First-principles data

Crystal; Symmetry; System; Method; Remark; Atomic volume [A^3/atom]; measured
Cs₃Ag₃Sb₂; R3̄m, no. 166; -; r²SCAN+D3(BJ)-ATM+SOC; -; 37; -
AgCuSb; F4̄3m, no. 216; -; HSE12+SOC; -; 20; -
NbW; Fd3̄m, no. 227; -; rMS-RPBEl; -; 17; -
TaVSn2; I4mm; at 3 GPa; DFT-r2SCAN; -; 20; -
Ag2CdSnSe4; Pm; -; r²SCAN+rVV10; -; 28; -
Ra2Mg4Se3S3; C2; -; DFT-HSE06; -; 25; -
ordered In₀.₅Al₀.₅Sb; Pmmn, no. 59; -; DFT-PBEsol; -; 25; -
Zr₄CN; I4̄m2, no. 119; -; r²SCAN+SOC; -; 17; -
Fr₂ScInI₆; Fm3̄m, no. 225; -; PET-MAD-S 1.6 (machine-learned potential); -; 47; -
V₃P; Pm3̄n, no. 223; -; DFT (LDA); -; 12; -
Cs₃WO₃F₃; R3, no. 146; -; BLYP; -; 24; -
InAg; P6₃/mmc, no. 194; -; DFT-HSE06; -; 23; -
ordered Y₂Se₁.₅S₀.₅Te; C2, no. 5; -; DFT-r2SCAN; -; 32; -
Ta₂NbS₆; Cm, no. 8; -; HSE06+D3(BJ); -; 18; -
BaSbO₃; R3̄, no. 148; -; DFT-r2SCAN; -; 15; -
In₇N₃Sb₄; R3, no. 146; P = 2 GPa; DFT-PBEsol; -; 24; -
ordered In₀.₅Ga₀.₅S₀.₅Te₀.₂₅Se₀.₂₅; Pm, no. 6; -; DFT-r2SCAN; doubtful: it relaxed to a cell whose proportions differ from the given one's by over 8%; 27; -
AlB₄P₅; R3m, no. 160; -; TM; -; 13; -
Ta₆AgSn; Pm3̄, no. 200; -; DFT-r2SCAN; -; 18; -
SnSi9; I-4; -; MS1; -; 21; -
Sr₂Bi₂O₂Se₃; C2/m, no. 12; -; SevenNet-l3i5 (machine-learned potential); -; 25; Sr2Bi2O2Se3 (P21/c): volume 24.33 Å³/atom (295 K, diffraction)
ordered Cs₀.₅Na₀.₅SnCl₃; R3, no. 146; -; PET-MAD-S 1.6 (machine-learned potential); -; 33; -
Ti₂CuAl₃; R3̄m, no. 166; +2.25% equibiaxial strain in (112̄0); TM; -; 15; -
Hf2PtS3Se3; P3m1; -; rVV10; -; 23; -